Calculated properties

With hybrid DFT (HSE06), we obtain for monoclinic ZnAs$_{2}$ a calculated E$_{g}$ of 0.9 eV. In experiments on ZnAs2 (P21/c), the band gap is 0.92 eV. With DD-r2SCANH with spin-orbit coupling, we obtain for monoclinic Al2 Hf1 Mg1 N4 (Pc, No. 7) a calculated E$_{g}$ of 5.5 eV. With hybrid DFT (HSE06), we obtain for orthorhombic Ca1 Hf2 O5 (P2$_{1}$2$_{1}$2$_{1}$, No. 19) (spin polarization neglected) a calculated E$_{g}$ of 5.6 eV. With hybrid DFT (HSE06), we obtain for trigonal Cr1 O6 Ti1 U1 (P312, No. 149) a calculated E$_{g}$ of 3.4 eV. With DD-r2SCANH with spin-orbit coupling, we obtain for rhombohedral Ag1 Bi1 O6 Ti2 (R3, No. 146) a calculated E$_{g}$ of 3.5 eV. With DD-r2SCANH with spin-orbit coupling, we obtain for monoclinic Ag2 Li1 S3 Sb1 Se1 (Pc, No. 7) a calculated E$_{g}$ of 2.0 eV. With hybrid DFT (HSE06), we obtain for trigonal B1 H2 P1 (P3m1, No. 156) a calculated E$_{g}$ of 4.4 eV. Calculations on alpha-PbO2-type GeO$_{2}$ with G0W0 with spin-orbit coupling yield a calculated E$_{g}$ of 4.7 eV. Experimentally, GeO2 (rutile, P42/mnm) has a band gap of 4.68 eV (10 K, optical absorption).